With r²SCAN, we obtain for VMoN2 [#44] an incompressibility of 365 GPa.
With LDA (VWN), we obtain for TiSiC2 [#115] (-2.4% biaxial strain in the (110) plane, other dimensions held) a computed Eg of 0.34 eV.
With DFT-LDA, we obtain for RhAl3 [#187] a near-Fermi-level density of states (DOS, window half-width ≈ 0.2 eV) of 0.457 states/eV per atom, a GH of 32.05 GPa, a Young's modulus E in the Hill approximation of 87.89 GPa, a C11 of 172.3 GPa, a C12 of 80.29 GPa and a C13 of 71.14 GPa.
Calculations on GaAl2PSb2 [#8] with r²SCAN yield a computed Eg (direct) of 1.172 eV.
With r²SCAN, we obtain for Nb3Rh [#223] an electron-phonon resistivity at 300 K of 31.3 micro-ohm cm.
Calculations on shandite-type Ni3Pb2Se2 [#166] with DFT-LDA (remark: doubtful: it includes the strain energy of another functional's geometry) yield a ΔHf of -0.26 eV per atom.
Calculations on L12 trinickel silicide (-1.6% uniaxial strain along [110]) with GGA-PBE (remark: doubtful) yield a near-Fermi-level density of states (DOS, window half-width ≈ 0.2 eV) of 0.468 states/eV per atom.
Calculations on Ga2AlN3 [#164] with GGA-PBEsol yield an atomic volume of 9.0 A^3/atom.
Calculations on zinc-blende aluminium antimonide with PET-OMAD-S+D3(BJ) (machine-learned potential) yield a mean κ_lat (T = 300 K) of 44.57 W/(m·K) and an orientation-averaged phonon thermal conductivity at 300 K for isotopically pure material of 45.46 W/(m·K). In experiments on it, the thermal conductivity is 0.57 W/(cm K) (300 K, lattice part).
Calculations on carborundum (SiC) [#156] (+2% uniaxial strain along [1-100], other dimensions held) with GGA-PBEsol yield a mean nearest-neighbour (NN) spacing of 1.803 Å, a minimum first-shell coordination distance d_min of Si of 1.891 Å and a longest Si bond length in the first coordination shell of 1.929 Å.
Calculations on sodium zinc antimonide (NaZnSb) [#129] with GGA-PBEsol yield an atomic volume of 23.8 A^3/atom. In experiments on it, the volume is 24.61 Å³/atom (diffraction).
With revPBE, we obtain for Mo2TaWN2 [#99] a near-Fermi-level density of states (DOS, window half-width ≈ 0.2 eV) of 0.370 states/eV per atom.